{"compound": "AlGa4InN6", "space_group": "Cm", "method": "GFN1-xTB (tight binding)", "remark": "without LO-TO splitting", "highest optical phonon frequency at Γ [cm⁻¹]": 504}
{"compound": "rutile ruthenium oxide", "system": "at 6 GPa", "method": "PET-OMat-S (machine-learned potential)", "remark": "without LO-TO splitting", "highest optical phonon frequency at Γ [cm⁻¹]": 707, "measured": "RuO2 (rutile, P42/mnm) at ambient pressure: highest zone-centre phonon = 716 cm⁻¹ (single crystal, B2g, highest of Raman-active modes only, Raman scattering)"}
{"compound": "MgPb2TeO6", "space_group": "Fm-3m", "system": "+0.5% biaxial strain in the (001) plane", "method": "DFT (PBE)", "remark": "without LO-TO splitting", "highest optical phonon frequency at Γ [cm⁻¹]": 725, "measured": "unstrained MgPb2TeO6 (Fm-3m): highest zone-centre phonon = 761 cm⁻¹ (powder, Raman)"}
{"compound": "ε-FeSi", "space_group": "P213", "system": "+1.6% biaxial strain in the (001) plane", "method": "r2SCAN meta-GGA", "remark": "without LO-TO splitting", "highest optical phonon frequency at Γ [cm⁻¹]": 478, "measured": "unstrained FeSi (cubic B20, P213): highest zone-centre phonon = 436 cm⁻¹ (Raman scattering)"}